Simulation summary

| Crystal | Symmetry | System | Functional | Result | measured |
|---|---|---|---|---|---|
| BaSrGa4O8 | P-31m | neutral Ba interstitial, 42-atom cell | HSE | theoretical widest gap near the Fermi level 4.016 eV; theoretical gap between filled and empty levels 0.000 eV | - |
| Mg3WN4 | Pmn21 | V substituting for W, 1 in 4 | DD-r²SCANH | theoretical widest gap near the Fermi level 3.383 eV; theoretical gap between filled and empty levels 1.520 eV; net spin moment of the cell 1 μB; largest spin moment on one atom 0.287 μB | - |
| mercury selenide | Pnma, no. 62 | - | PBE0 | theoretical widest gap near the Fermi level 1.534 eV; theoretical gap between filled and empty levels 1.534 eV | HgSe (F-43m): band gap = 0.0 eV (zero-gap material) |
| Mg11CrSi12O36 | Imm2, no. 44 | - | HSE | theoretical widest gap near the Fermi level 3.866 eV; theoretical gap between filled and empty levels 3.866 eV; largest spin moment on one atom 3.328 μB | - |
| Ca4O3F2 | C2/m, no. 12 | sulfur substituting for oxygen (6-fold site), 1 of 9 replaced | r²SCAN | theoretical widest gap near the Fermi level 4.020 eV; theoretical gap between filled and empty levels 4.020 eV | - |
| geikielite (MgTiO3) | R-3 | - | HSE | theoretical widest gap near the Fermi level 5.327 eV; theoretical gap between filled and empty levels 5.327 eV | band gap = 3.7 eV (geikielite) |
| Lu2ZnO4 | C2/m, no. 12 | - | SG4 | theoretical widest gap near the Fermi level 2.799 eV; theoretical gap between filled and empty levels 2.799 eV | - |
| ZrVAt6 | P-31m, no. 162 | - | CAM-B3LYP | theoretical widest gap near the Fermi level 4.324 eV; theoretical gap between filled and empty levels 4.324 eV; largest spin moment on one atom 2.637 μB | - |
| Cs2NiCl5 | I4mm, no. 107 | neutral vacancy on the cesium sublattice, 32-atom supercell | optB86b-vdW | theoretical widest gap near the Fermi level 0.299 eV; theoretical gap between filled and empty levels 0.000 eV | - |
| RbNaTa2O6 | P4/mmm | - | vdW-DF-cx | theoretical widest gap near the Fermi level 2.155 eV; theoretical gap between filled and empty levels 2.155 eV | - |
| In5GaSe3S3 | P1, no. 1 | neutral selenium-on-sulfur antisite defect (site 3 of 3), 36-atom supercell | HSE06+D3(BJ) | theoretical widest gap near the Fermi level 1.466 eV; theoretical gap between filled and empty levels 1.466 eV | - |
| monoclinic yttrium oxide | - | barium substituting for yttrium (site 2 of 3), 1 of 12 replaced | HSE | theoretical widest gap near the Fermi level 3.410 eV; theoretical gap between filled and empty levels 2.013 eV; net spin moment of the cell 1 μB; largest spin moment on one atom 0.518 μB | undoped Y2O3 (bixbyite, Ia-3): band gap = 5.5 eV |
| MgY2HfO6 | R3, no. 146 | neutral vacancy on the oxygen sublattice (site 1 of 2), 40-atom supercell | GGA-PBEsol | theoretical widest gap near the Fermi level 2.875 eV; theoretical gap between filled and empty levels 1.486 eV | - |
| Ca2CdI6 | C2/m | - | r²SCAN0 | theoretical widest gap near the Fermi level 4.475 eV; theoretical gap between filled and empty levels 4.475 eV | - |
| Zn2SiF8 | C2/m | S substituting for F (2-fold site), 1 in 24 | TM | theoretical widest gap near the Fermi level 2.275 eV; theoretical gap between filled and empty levels 1.532 eV | - |
| defect chalcopyrite cadmium aluminum selenide | - | - | r²SCAN+rVV10 | theoretical widest gap near the Fermi level 2.607 eV; theoretical gap between filled and empty levels 2.607 eV | band gap = 3.08 eV (13 K, optical energy gap) |